First-principles data

1. CaBiCuSe$_{3}$ in P2$_{1}$/m: r²SCAN+rVV10 shifted to the HSE06 gap n$_{∞}$ 3.06, electronic part of the relative permittivity (ε$_{el}$) 9.37, refractive index at a wavelength of 589 nm 3.54, optical anisotropy Δn in the long-wavelength limit 0.080, Δn at 589 nm 0.222, optical absorption edge at 1 μm⁻¹ (direct transitions only) 2.25 eV
2. Y2Ni2Te in P-6m2: r2SCAN average imaginary part of the interband relative permittivity (800–2500 nm) 17
3. SrNiPd$_{2}$In$_{4}$ in R$\bar{3}$m: r2SCAN electron occupation of the 3d subshell per nickel atom 9.0, occupied Ni 3d band center relative to the Fermi level -1.58 eV, electron occupation of the 4d subshell per palladium atom 9.4, occupied Pd 4d band center relative to the Fermi level -3.27 eV, electron occupation of the 5s subshell per indium atom 1.2, occupied In 5s band center relative to the Fermi level -5.78 eV
4. BaCu$_{2}$GeS$_{4}$ in I$\bar{4}$2m: HSE06 computed band gap 1.94 eV; vs measured: BaCu2GeS4 (P3121): band gap = 2.47 eV (powder)